{"compound": "Pb3CdTe3S", "space_group": "Pmmm", "method": "GGA-PBEsol", "Hill-averaged shear modulus GH [GPa]": 24.02, "Young's modulus (Voigt–Reuss–Hill average) [GPa]": 61.91, "maximum phonon frequency at Γ (simulation cell) [cm⁻¹]": 181.9, "Voigt-Reuss-Hill Poisson ratio ν_VRH": 0.289, "longitudinal wave speed cL in a polycrystal [km s⁻¹]": 3.192, "S-wave velocity of the polycrystalline material [km s⁻¹]": 1.740}
{"compound": "YVO4", "space_group": "Cmcm", "method": "GGA-PBEsol", "cell volume per atom [Å³/atom]": 15, "observed": "YVO4 (I41/amd): volume = 13.28 Å³/atom (diffraction)"}
{"compound": "NiSi", "space_group": "P63/mmc", "method": "GGA-PBEsol", "remark": "without LO-TO splitting", "highest Γ-point phonon frequency [cm⁻¹]": 366, "observed": "NiSi (Pnma): highest zone-centre phonon = 398 cm⁻¹ (film, Raman scattering at room temperature)"}
{"compound": "Ba2CaMgC4O12", "space_group": "Pm", "method": "r2SCAN meta-GGA", "crystal density [g/cm³]": 3.778, "mean nearest-neighbor separation [Å]": 1.512, "unit cell dimension a [Å]": 6.614, "b [Å]": 5.119, "length of lattice vector c [Å]": 7.916, "β angle of the conventional unit cell [°]": 108.3}
{"compound": "YInAl2N4", "space_group": "I-4", "system": "+4.5% (001) biaxial strain, out-of-plane dimension fixed", "method": "r2SCAN meta-GGA", "ΔE vs. the undeformed cell [meV per atom]": 54.90, "⟨σ∥⟩ (tension positive) [GPa]": 13.72}
{"compound": "Co3N", "space_group": "P6322", "system": "-0.75% [0001] uniaxial strain", "method": "r2SCAN meta-GGA", "remark": "without LO-TO splitting", "highest Γ-point phonon frequency [cm⁻¹]": 557}
{"compound": "Cd3HgZn2Te6", "space_group": "P3m1", "method": "HSE06 hybrid DFT", "minimum optical phonon frequency ω_min at the Γ point (imaginary modes negative) [cm⁻¹]": 18.91}
{"compound": "hexagonal MnCoGe", "system": "(10-10)-plane biaxial strain: +1.6%", "method": "r2SCAN meta-GGA", "magnetic moment [μB per atom]": 1.5, "observed": "unstrained MnCoGe (Ni2In type, P63/mmc): saturation moment per atom = 0.92 μB (approximate)"}